MgNi3Ag2 in P-3m1 / WC / atomic volume: 14 Å³/atom
WNb in Fd-3m / DFT-PBEsol / atomic volume: 16 Å³/atom
Al3Ga2NPAs3 in Cm / DFT-HSE06 / atomic volume: 20 Å³/atom
GaAl2BP4 in Amm2 / DFT-PBEsol / atomic volume: 18 Å³/atom
NaCaAs in F-43m / DFT-PBEsol / atomic volume: 27 Å³/atom
MnFePtAl in F-43m / MACE-MPA-0 (machine-learned potential) / atomic volume: 14 Å³/atom
Cu2HgBr2I2 in P1 / DFT-r2SCAN / atomic volume: 31 Å³/atom
diindium trisulfide in C2/m, biaxial ε_∥ = +1%, (001) plane / DFT-r2SCAN / atomic volume: 24 Å³/atom [observed: unstrained In2S3 (R-3c): volume 21.83 Å³/atom (diffraction)]
LiTlCl2 in Cmcm / DFT-r2SCAN / atomic volume: 26 Å³/atom
TiPdGe in P-62m / r2SCAN-L / atomic volume: 16 Å³/atom [observed: volume 15.52 Å³/atom (293 K, diffraction)]
Cd3BiClI2 in Pm / HSE12s / atomic volume: 41 Å³/atom
AlInGa2N2As2 in Pm / r2SCAN+SOC / atomic volume: 17 Å³/atom
MgZrPdAg in F-43m / DFT (LDA) / atomic volume: 17 Å³/atom
LuSb2O4Cl in P4/mmm / DFT-PBEsol / atomic volume: 15 Å³/atom
KSnHI2 in P2_1/m / rVV10 / atomic volume: 33 Å³/atom
stannic sulfide in Fd-3m, uniaxially strained by -3.6% along [001] / DFT-PBEsol / atomic volume: 23 Å³/atom